| Compound | Symmetry | System | Theory | Remark | Result | experiment |
|---|---|---|---|---|---|---|
| trigonal Hf₈Ga₂C₃N₃ | No. 164 | neutral vacant Hf site (VHf) (next to 3 N), supercell size: 48 atoms | vdW-DF3-opt1 | - | N(E) within ~0.4 eV of E_F 0.261 states/eV per atom | - |
| orthorhombic Sc₆IrCo₅ | No. 65 | (010) surface, 13.1 Å slab | BEEF-vdW | - | vacuum work function 4.08 eV | - |
| Ca3WO6 | R-3 | - | DFT (r2SCAN) | - | volume per atom 14.0 A^3/atom | Ca3WO6 (P21/c): volume 12.91 Å³/atom (diffraction) |
| BaNb6ZnO9 | Pmm2 | middle pair | HSE12s | doubtful: it includes the strain energy of another functional's geometry | E_int of the pair (< 0 for attraction) 0.057 eV | - |
| tetragonal TaNbMoMn | No. 99 | (110) surface, 6.6 Å slab | MS0 | - | largest local magnetic moment (spin contribution) 3.370 μB | - |
| orthorhombic Y₄AlZn₅ | No. 38 | - | DFT (PBEsol) | - | volume per atom 20.8 A^3/atom | - |
| rhombohedral LaHCl₂ | No. 160 | neutral vacant H site (VH), supercell size: 28 atoms | rVV10 | - | theoretical max. energy gap near E_F 3.001 eV; theoretical electronic gap between occupied and empty levels 0.711 eV | - |
| trigonal Na₂LiCoH₆ | No. 164 | (112̄0) surface, 10.0 Å slab | r2SCAN+rVV10 | - | ionization potential 4.51 eV | - |